LuNi0.75Rh0.25O3 in Pnma, random alloy by r2SCAN+U -> V/N 10.6 Å³/atom
CuSnF$_6$ in #2 by r2SCAN meta-GGA -> V/N 13.1 Å³/atom [lab value: volume 13.44 Å³/atom (diffraction)]
Cu$_2$TiF$_8$ in #12 by r2SCAN+rVV10 -> V/N 11.8 Å³/atom
gersdorffite-P213 (NiAsS) by r2SCAN meta-GGA -> V/N 15.2 Å³/atom [lab value: volume 15.34 Å³/atom (diffraction)]
BaPd2P4 in I4/mmm by r2SCAN meta-GGA -> V/N 19.9 Å³/atom
BiSbSe3 in Pnma by r2SCAN+rVV10 -> V/N 29.7 Å³/atom
NdTe$_3$ in #63 by r2SCAN+rVV10 -> V/N 31.3 Å³/atom [lab value: NdTe3 (Ama2): volume 30.64 Å³/atom (diffraction)]
Cr$_{0.25}$W$_{0.75}$ in #229, random solid solution by r2SCAN meta-GGA -> V/N 15.1 Å³/atom
As$_2$S$_{1.875}$Se$_{1.125}$ in #14, random solid solution by r2SCAN+rVV10 -> V/N 24.6 Å³/atom
Zn$_3$InGaO$_6$ in #160 by r2SCAN meta-GGA -> V/N 11.7 Å³/atom
Ta1.25Nb0.75O5 in C2/c, random alloy by r2SCAN meta-GGA -> V/N 12.0 Å³/atom
Ag$_2$Mn$_3$V$_3$O$_{12}$ in #15 by r2SCAN meta-GGA -> V/N 12.2 Å³/atom
SnSe$_{0.625}$S$_{0.375}$ in #62, random solid solution by r2SCAN+rVV10 -> V/N 26.3 Å³/atom
La$_2$SnBr$_8$ in #12 by r2SCAN+rVV10 -> V/N 32.5 Å³/atom
Sr$_3$Si$_{0.125}$Ge$_{0.875}$O in #62, random solid solution by r2SCAN+rVV10 -> V/N 25.4 Å³/atom
BiGa$_2$S$_4$ in #126 by r2SCAN meta-GGA -> V/N 24.9 Å³/atom
Cr$_{0.75}$Nb$_{0.25}$B$_2$ in #191, random solid solution by r2SCAN meta-GGA -> V/N 8.3 Å³/atom
Y$_3$Ga$_{0.75}$Al$_{0.25}$C in #221, random solid solution by r2SCAN meta-GGA -> V/N 22.9 Å³/atom
BaSrCu2 in P-3m1 by r2SCAN+rVV10 -> V/N 32.6 Å³/atom
LuTa$_{0.9}$Nb$_{0.1}$O$_4$ in #15, random solid solution by r2SCAN meta-GGA -> V/N 11.8 Å³/atom
hexagonal GeSb2Te4 in R-3m by r2SCAN+rVV10 -> V/N 31.0 Å³/atom
Y$_{0.067}$In$_{0.933}$N in #186, random solid solution by r2SCAN meta-GGA -> V/N 15.8 Å³/atom
β-Al2TiO5 in Cmcm by r2SCAN meta-GGA -> V/N 10.2 Å³/atom
CuRh$_2$S$_3$Se in #227, random solid solution by r2SCAN meta-GGA -> V/N 17.5 Å³/atom